DFT results

SrGeBr6 [Fm-3m] by PET-MAD-S 1.6 (machine-learned potential) -> atomic volume 41.4 A^3/atom
Ga6Ni5Mn [Immm], under biaxial strain of -1% in the (001) plane by GGA-PBEsol (remark: not the ground state) -> atomic volume 11.8 A^3/atom
MgAg2SiO4 [I-4], at 2 GPa by HSE06 hybrid DFT -> atomic volume 12.8 A^3/atom
NiPt2Fe3Mn2 [Pmm2], at 3 GPa by r2SCAN meta-GGA (remark: not the ground state) -> atomic volume 13.3 A^3/atom
Ni3Mo [P63/mmc] by PET-OMat-S (machine-learned potential) -> atomic volume 11.8 A^3/atom; vs expt.: Ni3Mo (Pmmn): volume 11.90 Å³/atom (diffraction)
Nb3Al4C6 [R-3m] by GGA-PBEsol -> atomic volume 11.1 A^3/atom
SnAg2MgS4 [I222] by GGA-PBEsol -> atomic volume 22.1 A^3/atom
NbTaZnPb3O9 [P3m1] by r2SCAN meta-GGA -> atomic volume 13.5 A^3/atom
Pb3SnCd2Te6 [P-3m1] by GGA-PBEsol -> atomic volume 30.8 A^3/atom
Ga3Hf5 [P63/mcm], under biaxial strain of -0.8% in the (0001) plane by SevenNet-0 (machine-learned potential) -> atomic volume 19.7 A^3/atom; vs expt.: unstrained Ga3Hf5 (P63/mcm): volume 19.48 Å³/atom (diffraction)
InTi5 [Cmmm], uniaxially strained by +0.75% along [010] by GGA-PBEsol -> atomic volume 17.2 A^3/atom
Pd5Co [R32] by GGA-PBEsol -> atomic volume 14.1 A^3/atom
TiTe3 [P4/mmm], under biaxial strain of +2% in the (110) plane by SCAN+rVV10 -> atomic volume 29.1 A^3/atom
ZnPbSe2 [P4/mmm] by MS-B86bl -> atomic volume 24.8 A^3/atom
Al2PtNi [P4/mmm] by vdW-DF2 -> atomic volume 14.4 A^3/atom
Mg6Pb2Se4Te3S [Fmm2], under biaxial strain of -3% in the (001) plane by CHGNet 0.3.0 (machine-learned potential) -> atomic volume 31.3 A^3/atom
SnTi2 [P63/mmc] by MACE-MPA-0 (machine-learned potential) -> atomic volume 18.2 A^3/atom; vs expt.: volume 17.81 Å³/atom (diffraction)
ordered MoS0.5Se1.5 [P3m1] by r2SCAN+rVV10 -> atomic volume 20.0 A^3/atom
WSTe [P3m1] by BEEF-vdW -> atomic volume 23.1 A^3/atom
CBrN [Pmmn], at 1.5 GPa by rVV10 -> atomic volume 19.2 A^3/atom
Fe3TiHfSb2 [Cm], Cm configuration by r2SCAN meta-GGA -> atomic volume 15.4 A^3/atom
Hg2Zn2SSe3 [P-421m] by GGA-PBEsol -> atomic volume 24.7 A^3/atom
Zn4SSeTe2 [I-42m] by PET-MAD-S 1.6 (machine-learned potential) -> atomic volume 24.7 A^3/atom
TaNb5W4Co2 [I4mm] by PET-OMat-S (machine-learned potential) -> atomic volume 16.3 A^3/atom